DFT results

Compound & Symmetry & System & Theory & Remark & Result & observed \\
\hline
Sr$_2$SiS$_4$ & P2$_1$/m, #11 & Bi substituting for S (site 2 of 3), 1 in every 16 substituted & r2SCAN0 & doubtful & calculated widest gap near the Fermi level 2.134 eV & undoped Sr2SiS4 (monoclinic P21/m): band gap 4.35 eV (powder, diffuse reflectance) \\
MgCN$_2$ (magnesium carbodiimide) & R$\bar{3}$m, #166 & Pb substituting for Mg, doped with 25% lead & DD-r2SCANH & - & calculated widest gap near the Fermi level 4.464 eV; calculated gap between filled and empty levels 4.464 eV & - \\
Ra$_2$PbTeO$_6$ & Fm$\bar{3}$m, #225 & - & r2SCAN+rVV10 & - & calculated widest gap near the Fermi level 2.201 eV; calculated gap between filled and empty levels 2.201 eV & - \\
B$_3$P$_2$As & Pmm2, #25 & Ge substituting for B (site 2 of 4), 1 in every 12 substituted & WC & - & calculated widest gap near the Fermi level 0.840 eV; calculated gap between filled and empty levels 0.000 eV & - \\
Cd$_7$HgS$_4$Se$_4$ & P1, #1 & neutral Se vacancy (site 2 of 4), 32-atom supercell & evGW0@r2SCAN & - & calculated widest gap near the Fermi level 1.943 eV; calculated gap between filled and empty levels 1.943 eV & - \\
Sr$_2$OsH$_6$ & Fm$\bar{3}$m, #225 & Na substituting for Sr, 1 in every 8 substituted & LDA & - & calculated widest gap near the Fermi level 2.379 eV; calculated gap between filled and empty levels 0.000 eV & - \\
LiHg$_2$TlS$_4$ & I$\bar{4}$2m, #121 & Cl substituting for S, 1 in every 16 substituted & HSE06 & - & calculated widest gap near the Fermi level 1.016 eV; calculated gap between filled and empty levels 0.000 eV & - \\
Li6CuB4O10 & P1 & neutral O vacancy (site 8 of 10), 42-atom cell & r2SCAN0 & doubtful & calculated widest gap near the Fermi level 4.911 eV & - \\
NaSnGaF6 & P312 & neutral F vacancy, 27-atom cell & DD-RSH-CAM & doubtful & calculated widest gap near the Fermi level 3.695 eV & - \\
CsGdZnTe$_3$ & Cmcm, #63 & neutral Te vacancy (6-fold site), 36-atom supercell & PBEsol & - & calculated widest gap near the Fermi level 0.603 eV; calculated gap between filled and empty levels 0.603 eV & undoped CsGdZnTe3 (Cmcm): band gap 2.13 eV (single crystal, single-crystal optical absorption) \\
NaH$_2$I & P2$_1$/m, #11 & Te substituting for I, 1 in every 8 substituted & HSE06+D3(BJ) & - & calculated widest gap near the Fermi level 3.347 eV; calculated gap between filled and empty levels 1.178 eV; net spin moment of the cell 1 μB; largest spin moment on one atom 0.566 μB & - \\
Pb$_5$SnS$_3$Se$_3$ & Pm, #6 & neutral Sn antisite on the Pb site (site 2 of 5), 24-atom supercell & r2SCAN & - & calculated widest gap near the Fermi level 0.304 eV; calculated gap between filled and empty levels 0.304 eV & - \\
MgV$_2$O$_5$ & Cmcm, #63 & - & DD-r2SCANH & - & calculated widest gap near the Fermi level 4.161 eV; calculated gap between filled and empty levels 4.161 eV; largest spin moment on one atom 0.803 μB & - \\
Cu$_2$ZnBr$_4$ & P$\bar{4}$2m, #111 & Pb substituting for Cu, 1 in every 8 substituted & HSE06 & - & calculated widest gap near the Fermi level 2.216 eV; calculated gap between filled and empty levels 0.315 eV; net spin moment of the cell 0.999 μB; largest spin moment on one atom 0.285 μB & - \\
Cs2NaLiTe2 & P-4m2 & Ca substituting for Na, 1 in 4 & WC & - & calculated widest gap near the Fermi level 2.092 eV; calculated gap between filled and empty levels 0.000 eV & - \\
Hg3ZnS2Se2 & Cmm2 & - & HSE06 & - & calculated widest gap near the Fermi level 0.662 eV; calculated gap between filled and empty levels 0.662 eV & - \\
kyanite (Al2SiO5) & P-1 & Mo substituting for Si (site 2 of 2), 1 in 4 & HSE06 & - & calculated widest gap near the Fermi level 3.229 eV; calculated gap between filled and empty levels 3.229 eV; net spin moment of the cell 2 μB; largest spin moment on one atom 1.112 μB & undoped Al2SiO5 (kyanite, P-1): band gap 9.4 eV (300 K, normal-incidence specular reflectance) \\
ScOBr & - & Zr substituting for Sc in a sheet, 1 in 8 & HSE06 & - & calculated widest gap near the Fermi level 3.321 eV; calculated gap between filled and empty levels 1.290 eV; net spin moment of the cell 1 μB; largest spin moment on one atom 0.460 μB & - \\
monoclinic zinc tungsten oxide & - & Sn substituting for W, 1 in every 4 substituted & BEEF-vdW & - & calculated widest gap near the Fermi level 2.801 eV; calculated gap between filled and empty levels 0.202 eV & - \\
InGaSSe & R3m, #160 & Ge substituting for Ga (next to 1 In and 3 Se), 1 in every 8 substituted & M05-2X & doubtful & calculated widest gap near the Fermi level 0.773 eV; net spin moment of the cell 0.500 μB; largest spin moment on one atom 0.114 μB & - \\
NaC2O2 & P21/c & - & HSE06 & - & calculated widest gap near the Fermi level 4.122 eV; calculated gap between filled and empty levels 4.122 eV & - \\
Cd3Hg2STe4 & P1 & - & HSEsol & - & calculated widest gap near the Fermi level 0.727 eV; calculated gap between filled and empty levels 0.727 eV & - \\
rock salt lead monoselenide & Fm$\bar{3}$m, #225 & Ru substituting for Pb, 1 in every 16 substituted & HSE06 & doubtful & calculated widest gap near the Fermi level 0.413 eV & undoped PbSe (Fm-3m): band gap 0.27 eV (powder, diffuse reflectance) \\
HfO$_2$ (hafnium(IV) oxide) & P4$_2$/nmc, #137 & vanadium substituting for Hf, doped with 25% vanadium & B1WC & - & calculated widest gap near the Fermi level 2.088 eV; calculated gap between filled and empty levels 2.088 eV; net spin moment of the cell 1 μB; largest spin moment on one atom 0.937 μB & undoped HfO2 (phase not stated): band gap 5.68 eV \\
MgZn5S5Se & Cm & - & SG4 & - & calculated widest gap near the Fermi level 1.935 eV; calculated gap between filled and empty levels 1.935 eV & - \\
LiCa2TcH6 & Fm-3m & Mn substituting for Tc, 1 in 4 & PBEsol & - & calculated widest gap near the Fermi level 1.296 eV; calculated gap between filled and empty levels 1.296 eV & - \\
Mg$_3$Cd$_2$Zn$_2$O$_7$ & Cm, #8 & - & PBEsol+U+D3 & - & calculated widest gap near the Fermi level 0.849 eV; calculated gap between filled and empty levels 0.849 eV & - \\
Al7NAs6 & R3 & - & LDA & - & calculated widest gap near the Fermi level 1.271 eV; calculated gap between filled and empty levels 1.271 eV & - \\
Si2Se & - & sheet & HSE12s & - & calculated widest gap near the Fermi level 0.704 eV; calculated gap between filled and empty levels 0.704 eV & - \\
YAgS$_2$ & C2/m, #12 & - & revM06 & - & calculated widest gap near the Fermi level 4.674 eV; calculated gap between filled and empty levels 4.674 eV & - \\
Sc$_2$In$_2$AlN$_5$ & R$\bar{3}$m, #166 & Ti substituting for Sc, 1 in every 8 substituted & HSE06 & doubtful: a missing or small moment may come from starting with too little spin, or none & calculated widest gap near the Fermi level 2.027 eV; net spin moment of the cell 0.000 μB; largest spin moment on one atom 0.000 μB & - \\
Al$_6$N$_5$P & P31m, #157 & - & r2SCAN+D3(BJ)-ATM & - & calculated widest gap near the Fermi level 3.907 eV; calculated gap between filled and empty levels 3.907 eV & - \\